Simulation summary

crystal	space group	case	theory	V/N [A^3/atom]	experiment
SrAg2O2	P-3m1, No. 164	-	r²SCAN	15.9	-
Al2In2ScN5	R3m, No. 160	R3m order with 40% unlike pairs	r²SCAN	13.3	-
W2SeTe3	Pm, No. 6	+1.5% biaxial strain in the (001) plane	rev-vdW-DF2	25.6	-
Ag2BaGeSSe3	Cm, No. 8	-	HSE	26.3	-
CuPt-ordered Ga2PAs	-	at 1.5 GPa	r²SCAN	21.1	-
InCsI3	R-3, No. 148	+1.5% biaxial strain in the (0001) plane	MS0	46.5	-
AlCu	Pm-3m, No. 221	-	N12	12.7	AlCu (C2/m): volume 14.03 Å³/atom (diffraction)
trizinc diantimonide (Zn3Sb2)	C2/m, No. 12	-1.2% biaxial strain in the (010) plane	r²SCAN	24.9	-
orthorhombic antiperovskite Ca3SiO	Pnma, No. 62	-	vdW-DF2	21.8	volume 20.98 Å³/atom (diffraction)
NiHf3O	Cmcm, No. 63	-	PET-OMAD-S (machine-learned potential)	15.1	-
SnCdAsSb	Cc, No. 9	-2% uniaxial strain along [001]	optPBE-vdW	32.8	-
PbK2Br4	C2/m, No. 12	-	GGA-PBEsol	35.0	-
ScY2LaP4	Cmmm, No. 65	-	r²SCAN	23.0	-
PbGe3C2	P3m1, No. 156	-	GGA-PBEsol	17.7	-
AlCuZr	P-62m, No. 189	-	HSE	16.6	-
zinc metasilicate (ZnSiO3)	R3c, No. 161	-	r²SCAN	8.4	ZnSiO3 (C2/c): volume 11.05 Å³/atom (diffraction)